DFT results

DFT (r2SCAN) run on Ag2AuIn (P4/mmm) finished: elastic constant C13 = 82.71 GPa, elastic constant C33 = 118.0 GPa, elastic constant C44 = 28.24 GPa, Poisson's ratio (Hill average) = 0.402
r2SCAN+D3(BJ) run on AlSCl (P2_1/m) finished: volume = 24.1 Å³ per atom
HSEsol run on BaZnGe (P6_3/mmc), +1.6% (0001) biaxial strain (remark: without LO-TO splitting) finished: highest zone-center phonon = 187 cm⁻¹
PET-OMAD-S (machine-learned potential) run on Mg2ScAl (P4/mmm) finished: elastic constant C11 = 65.22 GPa, elastic constant C12 = 65.31 GPa, elastic constant C13 = 27.16 GPa, elastic constant C33 = 89.41 GPa, elastic constant C44 = 48.31 GPa
DFT (LDA) run on SrNiBr6 (R-3m) (remark: doubtful: it relaxed to a cell whose proportions differ from the given one's by over 8%) finished: lowest optical phonon at the zone centre (negative if imaginary) = -41.09 cm⁻¹
DFT-PBEsol run on YHfInAl (P4mm) finished: volume = 21.4 Å³ per atom
HSEsol+SOC run on TaVPd2Al2 (P-4m2) finished: computed band gap = 0.33 eV
r2SCAN+SOC run on V3Al (Pm-3n) finished: density of states within about 0.2 eV of the Fermi level = 1.203 states/eV per atom, largest spin moment on one atom = 0.476 μB, largest orbital moment on one atom, in size = 0.011 μB
DFT (r2SCAN) run on Au3In (P4/mmm) finished: lowest optical phonon at the zone centre (negative if imaginary) = 45.71 cm⁻¹
hybrid DFT (HSE06) run on InAl2N3 (P3m1), +2% axial strain along [0001] at fixed cross-section finished: computed smallest direct gap = 2.118 eV
DFT-PBEsol run on Ta3HfC4 (Pmmm) finished: density of states within about 0.2 eV of the Fermi level = 0.316 states/eV per atom, shear modulus (Hill average) = 227.5 GPa, Young's modulus (Hill average) = 551.8 GPa, Poisson's ratio (Hill average) = 0.213, longitudinal speed of sound in a polycrystal = 6.617 km/s, transverse speed of sound in a polycrystal = 3.996 km/s
rMS-RPBEl run on ordered Zn0.5Cd0.5Se0.5Te0.5 (R3m) finished: volume = 29.3 Å³ per atom
hybrid DFT (HSE06) run on Ba2CN2Cl2 (C2/m) finished: computed band gap = 5.12 eV
r2SCAN+D4 run on CaGa2O4 (P21) finished: computed band gap = 3.69 eV
DFT (r2SCAN) run on ordered In0.5Ga0.5P0.5As0.5 (Pmm2) finished: volume = 24.2 Å³ per atom
PET-OMat-S+D3(BJ) (machine-learned potential) run on Ti3TaNb2W3Al3 (Imm2), +1% biaxial strain in the (001) plane (remark: without LO-TO splitting) finished: highest zone-center phonon = 343 cm⁻¹
PBEsol+DMFT run on Ta5NbC4 (P4/m), at 6 GPa finished: largest lasting moment of a d shell in the paramagnet = 0.081 μB, largest instantaneous moment of a d shell = 1.661 μB, mass enhancement of the quasiparticles = 1.018
DFT-PBEsol run on CrSi2 (Fddd), +2% (001) biaxial strain finished: volume = 11.8 Å³ per atom; vs lab value: unstrained CrSi2 (P6422): volume 12.02 Å³/atom (diffraction)
r2SCAN+D3(BJ) run on NS2O (P-1), at 4 GPa finished: volume = 15.2 Å³ per atom
MACE-MPA-0 (machine-learned potential) run on ordered Hf0.5Zr0.5Li (P4mm) finished: bulk modulus = 33 GPa
DFT (r2SCAN) run on BaSrLaTaO6 (R3) finished: formation energy = -3.36 eV per atom
DFT-PBEsol run on SrHfNbVO8 (Cm) finished: mean electronic relative permittivity = 3.748, long-wavelength refractive index (mean over directions) = 1.936
DFT (r2SCAN) run on Cu2ZnGeTe4 (I-42m), +1.5% uniaxial strain along [100], other dimensions held finished: energy relative to the unstrained cell = 1.441 meV/atom, uniaxial stress, positive in tension = 1.115 GPa
DFT (r2SCAN) run on KICl2 (P6_3/mmc) finished: volume = 41.8 Å³ per atom; vs lab value: KICl2 (P21/c): volume 33.47 Å³/atom (diffraction)
optB86b-vdW run on RhNiAg4 (Pmmm), at the lattice parameters of RhPdAg4 finished: magnetic moment = 0.09 μB per atom
DFT (r2SCAN) run on ordered Si0.5Ge0.25Sn0.25 (Cm) finished: phonon-limited resistivity at 300 K = 16.4 μΩ cm
mBEEF run on TiWAlC (P-3m1) finished: density of states within about 0.2 eV of the Fermi level = 0.307 states/eV per atom
r2SCAN+SOC run on HfNbRuZn (I4/mmm) finished: formation energy = -0.28 eV per atom
DFT-PBEsol run on LaBiRuAlO6 (R3), at 3 GPa finished: magnetic moment = 0.10 μB per atom
r2SCAN+D3(BJ) run on InGa3Te3Se (P3m1), +1.5% biaxial strain in the (0001) plane, other dimensions held (remark: without LO-TO splitting) finished: highest zone-center phonon = 284 cm⁻¹
optB86b-vdW run on Mg3Cd2HgS6 (P3m1) finished: computed smallest direct gap = 1.067 eV
DFT-PBEsol run on Ga5AlAs6 (C222) finished: electron effective mass = 0.04 electron masses